{"formula": "scandium nitride (Sc2N)", "sg": "#164", "xc": "r²SCAN", "remark": "without LO-TO splitting", "highest Γ-point phonon frequency [cm-1]": 452}
{"formula": "mercury vanadium oxide (HgV2O6)", "sg": "#12", "xc": "r²SCAN+rVV10", "average electron effective mass [m0]": 1.32}
{"formula": "Ba-Ag-In-Ga compound BaAgInGa2", "sg": "#44", "xc": "vdW-DF-cx", "formation energy from the elements [eV/atom]": -0.43}
{"formula": "lithium strontium titanium oxide (Li2SrTiO4)", "sg": "#121", "xc": "r²SCAN", "mean atomic volume [A^3/atom]": 12.0}
{"formula": "calcium zirconium oxide (CaZrO3)", "sg": "#63", "xc": "r²SCAN", "mean atomic volume [A^3/atom]": 12.6, "experimental value": "CaZrO3 (Pm-3m): volume 12.99 Å³/atom (diffraction)"}
{"formula": "titanium selenide (Ti3Se)", "sg": "#63", "case": "in the unit cell of Ti3S", "xc": "r²SCAN", "remark": "without LO-TO splitting", "highest Γ-point phonon frequency [cm-1]": 354}
{"formula": "Sc-Pd-In compound Sc2Pd3In2", "sg": "#166", "xc": "HSE", "formation energy from the elements [eV/atom]": -0.91}
{"formula": "titanium cobalt germanide (TiCo2Ge)", "sg": "#139", "xc": "r²SCAN+rVV10", "mean atomic volume [A^3/atom]": 12.1}
{"formula": "silver bromide (AgBr3)", "sg": "#166", "xc": "PET-OMAD-S (machine-learned potential)", "remark": "without LO-TO splitting", "highest Γ-point phonon frequency [cm-1]": 176}
{"formula": "PtSSe", "sg": "C2/m", "case": "-1.2% biaxial strain in the (100) plane", "xc": "rev-vdW-DF2", "remark": "without LO-TO splitting", "highest Γ-point phonon frequency [cm-1]": 334}
{"formula": "Mo1 S5 Te1 W2", "sg": "#156", "xc": "N12", "remark": "doubtful: the gap is so narrow that the bands may be inverted", "hole effective mass (harmonic mean over directions) [m0]": 1.073}
{"formula": "Ca3 S1 Te2", "sg": "#139", "xc": "SCAN+rVV10", "remark": "doubtful", "average electron effective mass [m0]": 0.37}